Calculated properties

With rVV10, we obtain for Ta$_{2}$Se [P4/nmm] (biaxial ε$_{∥}$ = +3%, (001) plane) a mean atomic volume of 20.5 Å³ per atom. As measured, unstrained Ta2Se (P4/nmm) has a volume of 18.67 Å³/atom (diffraction).

With vdW-DF-C09, we obtain for PtNiCuAl3 [P3m1] (+2.4% uniaxial strain along [1-100]) a mean atomic volume of 13.3 Å³ per atom.